Calculated properties

## orthorhombic MgGeN2 [Pna21]
r2SCAN results
remark: without LO-TO splitting
highest zone-center phonon frequency: 794 cm⁻¹

## monoclinic W₃NiB₄ [Cm], strained +5.4% in shear between [100] and [010]
r2SCAN results
remark: without LO-TO splitting
highest zone-center phonon frequency: 790 cm⁻¹

## ScZnGaAl [Pmmm]
LDA results
remark: without LO-TO splitting
highest zone-center phonon frequency: 330 cm⁻¹

## rhombohedral Sn₂Pb₃S₅ [R-3m]
PBEsol results
remark: without LO-TO splitting
highest zone-center phonon frequency: 235 cm⁻¹

## monoclinic InCdCsBr₂Cl₄ [C2]
PBEsol results
remark: without LO-TO splitting
highest zone-center phonon frequency: 255 cm⁻¹

## trigonal TiHf₂Te₆ [P-3m1], ε_biax = +1% in the (0001) plane
r2SCAN+D3(BJ) results
remark: without LO-TO splitting
highest zone-center phonon frequency: 247 cm⁻¹

## tetragonal CdAs₂ [I4₁22]
PET-OMat-S (machine-learned potential) results
remark: without LO-TO splitting
highest zone-center phonon frequency: 242 cm⁻¹

## tetragonal PdRb₂F₅ [P4/mmm], at p = 2.5 GPa
PBEsol results
remark: without LO-TO splitting
highest zone-center phonon frequency: 548 cm⁻¹

## tetragonal HgCu₂I₄, -1.5% strain applied along the [001] axis
r2SCAN results
remark: without LO-TO splitting
highest zone-center phonon frequency: 134 cm⁻¹

## B8 BaO, ε_biax = +2% in the (10-10) plane
AM05 results
remark: without LO-TO splitting
highest zone-center phonon frequency: 413 cm⁻¹
observed: unstrained BaO (Fm-3m): highest zone-centre phonon 146 cm⁻¹ (infrared TO mode)

## CS14 [R-3m], at 6 GPa
vdW-DF-cx results
remark: without LO-TO splitting
highest zone-center phonon frequency: 1504 cm⁻¹

## tetragonal ZnAg₃Sc₂Mg₂ [P-4m2]
PET-OMat-S (machine-learned potential) results
remark: without LO-TO splitting
highest zone-center phonon frequency: 235 cm⁻¹

## monoclinic Au₂Ba₄AsP [P2/m]
r2SCAN results
remark: without LO-TO splitting
highest zone-center phonon frequency: 197 cm⁻¹

## trigonal PtZrS₃Te [P3m1]
HSE06+D3(BJ) results
remark: without LO-TO splitting
highest zone-center phonon frequency: 344 cm⁻¹

## cubic Sn₂Sc₆N [Fm-3m]
PBEsol results
remark: without LO-TO splitting
highest zone-center phonon frequency: 473 cm⁻¹

## MgCd2ZnSO3 [Pm], +0.8% uniaxial strain along [010]
SevenNet-0 (machine-learned potential) results
remark: without LO-TO splitting
highest zone-center phonon frequency: 486 cm⁻¹

## trigonal GeSi₆C [P3m1]
HSE06 results
remark: without LO-TO splitting
highest zone-center phonon frequency: 663 cm⁻¹

## Zn7S3SeTe3 [R3m]
PBEsol results
remark: without LO-TO splitting
highest zone-center phonon frequency: 325 cm⁻¹

## tetragonal Ga₂AlZr [P4/mmm]
BEEF-vdW results
remark: without LO-TO splitting
highest zone-center phonon frequency: 280 cm⁻¹

## tetragonal AuCoP [P4/nmm]
PBEsol results
remark: without LO-TO splitting
highest zone-center phonon frequency: 378 cm⁻¹

## rhombohedral ZnPt₃CaSr [R3m], +1.5% [1-100] uniaxial strain, lateral dimensions fixed
PBEsol results
remark: without LO-TO splitting
highest zone-center phonon frequency: 221 cm⁻¹

## cubic Hf₄N [Pm-3m], -2.25% strain applied along the [001] axis
PBEsol+SOC results
remark: without LO-TO splitting
highest zone-center phonon frequency: 561 cm⁻¹

## Mg3BN3 [P4/mmm], +1.2% uniaxial strain along [110]
PBEsol results
remark: without LO-TO splitting
highest zone-center phonon frequency: 1739 cm⁻¹

## tetragonal La₂AsTe [P4/mmm]
PET-OMAD-S (machine-learned potential) results
remark: without LO-TO splitting
highest zone-center phonon frequency: 164 cm⁻¹

## orthorhombic BaAsF [Cmcm]
PBEsol results
remark: without LO-TO splitting
highest zone-center phonon frequency: 245 cm⁻¹

## monoclinic KSeO₂F [P2₁/m], +0.8% strain applied along the [100] axis
PBEsol results
remark: without LO-TO splitting
highest zone-center phonon frequency: 880 cm⁻¹

## CdO [P63/m]
PBEsol results
remark: without LO-TO splitting
highest zone-center phonon frequency: 536 cm⁻¹
observed: CdO (rocksalt, Fm-3m): highest zone-centre phonon 262 cm⁻¹ (infrared measurements)

## rhombohedral Sn₂Ge₂STe₃ [R3m], ε_biax = -1.5% in the (0001) plane
PBEsol results
remark: without LO-TO splitting
highest zone-center phonon frequency: 207 cm⁻¹

## triclinic Ta₂La₄Na₂S₁₁O [P1], at p = 1.5 GPa
PBEsol results
remark: without LO-TO splitting
highest zone-center phonon frequency: 614 cm⁻¹

## NbAs2 [C2/m]
PET-OMat-S+D3(BJ) (machine-learned potential) results
remark: without LO-TO splitting
highest zone-center phonon frequency: 284 cm⁻¹
observed: highest zone-centre phonon 300 cm⁻¹ (monoclinic, single crystal, 10 K, polarized Raman scattering)

## cubic GaAgFr₂F₆ [Fm-3m], ε_biax = -0.75% in the (111) plane
HSE06 results
remark: without LO-TO splitting
highest zone-center phonon frequency: 501 cm⁻¹

## orthorhombic Au₂BaP₄ [Fddd], ε_biax = +1% in the (010) plane
HSE06 results
remark: without LO-TO splitting
highest zone-center phonon frequency: 470 cm⁻¹